crystal	space group	case	functional	remark	result	experimental value
hexagonal CdTe	-	-	PBE	-	average volume per atom 35.9 Å³ per atom	CdTe (F-43m): volume = 34.01 Å³/atom (diffraction)
Ge2STe	Cm	(010) surface, 9.9 Å film	PBEsol	-	computed energy gap 0.54 eV	-
Ba4Zr2HfTiO12	I4mm	-	r2SCAN	-	average volume per atom 14.2 Å³ per atom	-
(110)-oriented CoFe2Ni surface	Pmmm	8.2 Å film	RPBE	doubtful: it includes the strain energy of another functional's geometry	surface formation energy 2.23 J/m^2	-
CdO8Rh4Zn	F-43m	-	PBEsol	-	CBM effective mass 0.91 m₀	-
diamond cubic Si	Fd-3m	(111) surface, 15.8 Å film, hydrogen-capped	LDA	-	VBM depth below vacuum 4.83 eV	-
CdMgS2	P3m1	-	PBEsol	-	E_form -1.02 eV/atom	-
(11-20)-oriented HfN2Zr surface	P-6m2	6.3 Å film	PBE	-	vacuum work function 3.74 eV	-
Bi3S2Sb3SeTe6	Cm	-	MACE-MPA-0+D3(BJ) (machine-learned potential)	-	E_form -0.28 eV/atom	-
(11-20)-oriented C3NZr4 surface	R-3m	5.0 Å film	LDA	-	mean density of states in a window of roughly ±0.2 eV centred on EF 0.510 states/eV per atom	-
HfZrSe4	P-3m1	neutral Se vacancy (site 1 of 4), 36-atom cell, from the pure elements	SevenNet-0+D3(BJ) (machine-learned potential)	-	defect formation enthalpy ΔHf 2.82 eV	-
CN2NbW2	C2	-	PBEsol	-	E_form -0.64 eV/atom	-
(11-20)-oriented Cd3S2Se surface	P3m1	4.3 Å film	PBEsol	-	VBM depth below vacuum 5.97 eV	-
(001)-oriented trirutile MgO6Ta2 surface	-	18.4 Å film	LDA	doubtful: it includes the strain energy of another functional's geometry	surface formation energy 2.58 J/m^2	-
Ga2Al2SbAs3	P3m1	-	PET-MAD-S 1.6 (machine-learned potential)	-	shear modulus (VRH average) 36.69 GPa; E_VRH 92.16 GPa; elastic stiffness constant C11 115.2 GPa; elastic stiffness constant C12 42.92 GPa; elastic stiffness constant C13 28.02 GPa; elastic stiffness constant C33 138.4 GPa	-
half-Heusler AuSnY	-	neutral antisite Sn on the Au sublattice (Sn_Au), 24-atom cell, from the pure elements	WC	doubtful: it includes the strain energy of another functional's geometry	defect formation enthalpy ΔHf 2.74 eV	-
cubic Cu3N	-	-	r2SCAN	-	unit-cell parameter a 3.795 angstrom	a = 3.807 Å (ReO3 type)
Hg4MgS5	Cm	-	PBE	-	unit-cell parameter a 7.284 angstrom; b-axis lattice constant 4.205 angstrom; c-axis lattice parameter 17.28 angstrom	-
GeSb2Te4	R3m	Te-site P (P_Te) (next to 3 Sb), 1 in 16	LDA	doubtful: it includes the strain energy of another functional's geometry	ΔE_sub 0.46 eV	-
(010)-oriented GeO4Si surface	P21212	7.0 Å film	HSE06	-	VBM depth below vacuum 8.52 eV	-
HfZr3O8	Pmm2	Nb substituting for Zr (site 2 of 2), 1 in 12	r2SCAN	-	total spin magnetic moment of the cell 1 μ_B; largest atomic spin magnetic moment 0.463 μ_B	-
PdPtSTe	Pmm2	neutral antisite Pd on the Pt sublattice (Pd_Pt), 32-atom cell	PBE	doubtful	mean density of states in a window of roughly ±0.4 eV centred on EF 0.230 states/eV per atom	-
FeB-type YNi	Pnma	(010) surface, 8.1 Å film	PBEsol	-	average nearest-neighbor distance ⟨dNN⟩ 2.545 angstrom; slab thickness between the outermost nuclei 6.012 angstrom; minimum distance between any two atoms 2.348 angstrom	-
S2V	P-3m1	2D form, 1 layer	LDA (VWN)	-	mean density of states in a window of roughly ±0.2 eV centred on EF 0.789 states/eV per atom	-